First-principles data

| compound | symmetry | system | functional | remark | result | measured |
|---|---|---|---|---|---|---|
| Al2SnWO8 | Cm | shear strain of +3.38% between the [100] and [010] directions | DFT-PBE | doubtful | hole eff. mass (directional harmonic avg.) 5.162 m0 | - |
| Cs2AgScCl6 | P4/mmm | +0.75% biaxial strain in the (001) plane | DFT-PBEsol | - | lattice parameter along the a axis 5.140 Å; D_calc 3.660 g/cc; mean nearest-neighbour distance 2.698 Å; min. Sc–1NN distance 2.397 Å; maximum distance from Sc to its first-shell neighbors 2.570 Å; relative change in the (001) interplanar spacing -0.560 % | - |
| ZnSiAs2 | P3m1 | - | RPBE | - | DOS within ~0.2 eV of E_F 0.196 states/eV per atom; Fermi velocity averaged over the Fermi surface 3.933 10⁵ m/s | - |
| ZrGe3O8 | P2/c | P2/c order with 50% unlike pairs | MACE-MPA-0 (machine-learned potential) | - | mean atomic volume 11.9 Å3/atom | - |
| Y2InN3 | P-3m1 | at 15 GPa | PBE+D3(BJ)-ATM | - | mean atomic volume 12.8 Å3/atom | - |
| Pb2HfSnO6 | I4/m | - | DFT-PBE | - | formation energy per atom -1.99 eV/atom | - |
| ordered Ta0.5Nb0.5O2 | Cmmm | at 12 GPa | AM05 | - | DOS within ~0.2 eV of E_F 0.433 states/eV per atom | - |
| HfPtS2Te2 | Pm | - | rev-vdW-DF2 | - | min. S–1NN distance 2.477 Å; maximum distance from S to its first-shell neighbors 2.615 Å | - |
| Hf2WTiO8 | Pm | -0.8% biaxial strain parallel to (001) | DFT-r2SCAN | - | DOS within ~0.4 eV of E_F 0.272 states/eV per atom; spin polarization P close to the Fermi level 61.43 %; maximum site-projected spin moment 0.902 μB | - |
| KAg2PS4 | I-42m | - | DFT-PBE | - | D_calc 3.668 g/cc; mean nearest-neighbour distance 2.345 Å; lattice parameter along the a axis 6.613 Å; c-axis lattice parameter 8.571 Å; mean bond length between the P site and its 4 nearest neighbours 2.069 Å | a = 6.647, c = 8.169 Å (diffraction) |
| alpha-Ga2O3 | R-3c | - | revPBE | doubtful: it includes the strain energy of another functional's geometry | formation energy per atom -1.65 eV/atom | Ga2O3 (monoclinic, C2/m): formation enthalpy -1089.1 kJ/mol (298 K) |
| CaCoSn2O6 | C2/c | - | DFT-r2SCAN | - | total magnetic moment per atom 0.30 μ_B/atom | - |